Simulation summary

Ba6Sr2MgCa3 in No. 44, under uniaxial strain of +0.75% in the [100] direction by DFT-r2SCAN -> computed energy gap 0.00 eV
Au3SF2 in Immm, +2.4% uniaxial strain along [100], other dimensions held by vdW-DF3-opt1 -> density of electronic states g(E) within roughly 0.2 eV on either side of the Fermi level 0.254 states/eV per atom, strain energy 3.209 meV/atom, stress along the uniaxial loading direction (positive for tension) 2.633 GPa
baddeleyite (ZrO2), 15 GPa by DFT-PBEsol -> mean atomic volume 10.6 A^3/atom; vs observed: ZrO2 (P21/c) at ambient pressure: volume 11.72 Å³/atom (diffraction)
AgAuCuTaTe4 in P222 by DFT-r2SCAN -> E_form -0.29 eV/atom
ZnAlSbS in R3m by DFT-r2SCAN -> crystallographic density Dx 4.139 g cm⁻³, mean distance to the closest neighbouring atom 2.422 angstrom, lattice parameter a 4.151 angstrom, lattice parameter c 19.86 angstrom, ⟨dNN⟩ (Sb site, 4-fold coordination) 2.592 angstrom
CsRbK2Au2P2 in Pm by PBEsol+D3(BJ) -> me* 0.25 mₑ
LaHf2Ga2 in No. 139 by AM05 -> density of electronic states g(E) within roughly 0.2 eV on either side of the Fermi level 1.126 states/eV per atom
LaAuGa3 in No. 107 by DFT-r2SCAN -> mean atomic volume 20.5 A^3/atom
CaLaIrRuSn2 in No. 25 by DFT-HSE06 -> mean atomic volume 24.2 A^3/atom
Ba3SrHf2S8 in No. 5 by DFT-r2SCAN (remark: doubtful) -> directionally averaged hole effective mass (harmonic mean) 1.859 mₑ
HgSb2Se2Cl2 in No. 12, +1.6% biaxial strain parallel to (001) by DFT-PBEsol -> strain energy 1.906 meV/atom, ⟨σ∥⟩ (tension positive) 0.677 GPa
SiO2 in No. 9, -0.8% biaxial strain parallel to (010) by DFT-HSE06 -> computed direct gap Eg,dir 7.569 eV; vs observed: unstrained SiO2 (P42/mnm): optical gap 8.75 eV (single crystal, 290 K, optical absorption threshold)